| formula | symmetry | system | method | volume [Å³ per atom] | measured |
|---|---|---|---|---|---|
| Al6 Cu2 Mn3 Ni1 | P2/m | under 4.5 GPa pressure | SevenNet-0 (machine-learned potential) | 12.4 | - |
| Al5 N6 Y1 | P3m1 | ε_biax = +1.5% in the (112̄0) plane | GGA-PBE | 12.0 | - |
| InGaO₃ II | - | - | PET-OMat-S (machine-learned potential) | 12.0 | volume = 11.42 Å³/atom (diffraction) |
| B2 F8 Mg1 | P3̄m1 | - | PBE+D3(BJ) | 12.2 | - |
| O4 Si1 Ti1 | C2 | - | GGA-PBEsol | 18.1 | - |
| Ba2SnTiO6 | P4/mmm | - | GGA-PBE | 13.9 | - |
| Se3 W1 | Pm3̄m | - | r²SCAN | 29.7 | - |
| Ge1 O6 Sn1 Zn2 | R3 | under 4 GPa pressure | rigid-ion Morse (force field) | 10.2 | - |
| As3 Ga5 P2 | I4̄m2 | - | GFN1-xTB (tight binding) | 23.3 | - |
| ZB InP | - | -3% [110] uniaxial strain | PET-OMat-S (machine-learned potential) | 26.0 | unstrained InP (F-43m): volume = 25.27 Å³/atom (diffraction) |
| O8 Si1 Sn3 | Cmmm | - | GGA-PBE | 11.4 | - |
| Na2FeO3 | Cmc21 | -0.5% biaxial strain in the (001) plane | SevenNet-0 (machine-learned potential) | 14.7 | - |
| Ge1 Mg1 N2 | R3m | - | r²SCAN | 11.9 | - |
| LiGaO2 | P63/mmc | - | PBE+D3(BJ) | 11.2 | LiGaO2 (Pna21): volume = 10.75 Å³/atom (diffraction) |
| B2 MgAu | - | - | LAK | 18.2 | volume = 17.31 Å³/atom (diffraction) |
| F2 H1 Na1 | R3̄m | - | PBEsol+D3(BJ) | 11.6 | volume = 11.98 Å³/atom (diffraction) |
| AlGa5As6 | Cm | - | PET-MAD-S 1.6 (machine-learned potential) | 22.8 | - |
| Al2 Y3 | P4₂/mnm | +1.2% [001] uniaxial strain | SevenNet-l3i5 (machine-learned potential) | 26.1 | - |
| O2 Si1 | C222₁ | - | GGA-PBEsol | 15.4 | volume = 15.08 Å³/atom (diffraction) |
| Cs1 I6 Rb1 Sr2 | P4/mmm | under 2 GPa pressure | SevenNet-l3i5 (machine-learned potential) | 48.0 | - |
| beta′-AgZn | Pm-3m | - | MACE-MPA-0 (machine-learned potential) | 16.1 | volume = 15.72 Å³/atom (diffraction) |
| PtNiCu2Al4 | Pmmm | -2% biaxial strain in the (001) plane | PET-OMat-S (machine-learned potential) | 13.3 | - |
| Al1 Ga2 N3 | I4̄m2 | - | GGA-PBEsol | 11.1 | - |
| Ga1 In1 N2 | P3m1 | - | PET-OMAD-S (machine-learned potential) | 13.4 | - |